{"formula": "NiAs-type titanium monosulfide", "xc": "DFT-PBEsol", "lattice parameter a [Å]": 3.207, "unit-cell edge length c [Å]": 6.406, "mass density [g/cm³]": 4.653, "nearest-neighbor distance averaged over all atoms [Å]": 2.448, "minimum nearest-neighbour distance [Å]": 2.448, "expt.": "a = 3.3, c = 6.44 Å (diffraction), density 4.46 g/cm³"}
{"formula": "titanium aluminum carbide 312", "sg": "P6_3/mmc, hexagonal", "case": "point defect P_{C}, dopant: P, 25%", "xc": "DFT-PBE", "lattice parameter a [Å]": 3.129, "unit-cell edge length c [Å]": 19.25, "mean dopant–neighbour distance over the 6 closest atoms [Å]": 2.436, "relative change in mean atomic volume [%]": 6.531}
{"formula": "ordered Sc0.6In0.4N", "sg": "R-3m, rhombohedral", "case": "point defect Cd_{In}, sublattice concentration 1/6", "xc": "DFT (LDA)", "lattice parameter a [Å]": 3.208, "unit-cell edge length c [Å]": 38.49, "mean dopant–neighbour distance over the 6 closest atoms [Å]": 2.360, "relative change in mean atomic volume [%]": 0.309}
{"formula": "rock-salt HfC", "sg": "Fm-3m", "xc": "DFT-PBE", "lattice parameter a [Å]": 4.647, "expt.": "a = 4.64 Å"}
{"formula": "TaLi2SbO6", "sg": "R-3, rhombohedral", "xc": "DFT-PBE", "lattice parameter a [Å]": 5.214, "unit-cell edge length c [Å]": 13.77, "mass density [g/cm³]": 6.343, "nearest-neighbor distance averaged over all atoms [Å]": 1.982, "minimum nearest-neighbour distance [Å]": 1.977}
{"formula": "Ta2YLaO8", "sg": "P2, monoclinic", "case": "point defect W_{Ta} (site 1 of 2), sublattice concentration 1/4", "xc": "DFT-PBE", "lattice parameter a [Å]": 5.244, "b lattice parameter [Å]": 5.680, "unit-cell edge length c [Å]": 5.403, "mean dopant–neighbour distance over the 6 closest atoms [Å]": 2.026, "relative change in mean atomic volume [%]": -0.320}
{"formula": "Ti2HfN3", "sg": "P-3m1, trigonal", "case": "point defect W_{Hf}, sublattice concentration 1/4", "xc": "DFT (r2SCAN)", "lattice parameter a [Å]": 3.059, "unit-cell edge length c [Å]": 7.489, "mean dopant–neighbour distance over the 6 closest atoms [Å]": 2.221, "relative change in mean atomic volume [%]": -1.281}
{"formula": "fluorite-type In2Pt", "xc": "DFT-PBEsol", "lattice parameter a [Å]": 6.375, "mass density [g/cm³]": 10.89, "nearest-neighbor distance averaged over all atoms [Å]": 2.761, "minimum nearest-neighbour distance [Å]": 2.761, "expt.": "a = 6.366 Å (cubic), density 10.94 g/cm³ (damiaoite, given as specific gravity)"}
{"formula": "alpha-cristobalite GeO2", "sg": "P41212", "case": "Bi substituting for Ge, 1 in 8", "xc": "DFT-PBE", "lattice parameter a [Å]": 5.157, "unit-cell edge length c [Å]": 7.667, "mean dopant–neighbour distance over the 4 closest atoms [Å]": 2.127, "relative change in mean atomic volume [%]": 7.995}
{"formula": "VHfTe4", "sg": "P2/m, monoclinic", "case": "point defect Bi_{V}, sublattice concentration 1/4", "xc": "rev-vdW-DF2", "lattice parameter a [Å]": 6.545, "b lattice parameter [Å]": 3.919, "unit-cell edge length c [Å]": 6.751, "mean dopant–neighbour distance over the 6 closest atoms [Å]": 3.070, "relative change in mean atomic volume [%]": 5.407}
{"formula": "In2BPAs2", "sg": "I-4m2, tetragonal", "xc": "DFT-PBE", "lattice parameter a [Å]": 3.917, "unit-cell edge length c [Å]": 17.72}
{"formula": "WMo3N4", "sg": "P-3m1", "case": "Nb substituting for W, 1 in 4", "xc": "DFT (r2SCAN)", "lattice parameter a [Å]": 2.851, "unit-cell edge length c [Å]": 11.47, "mean dopant–neighbour distance over the 6 closest atoms [Å]": 2.237, "relative change in mean atomic volume [%]": 0.348}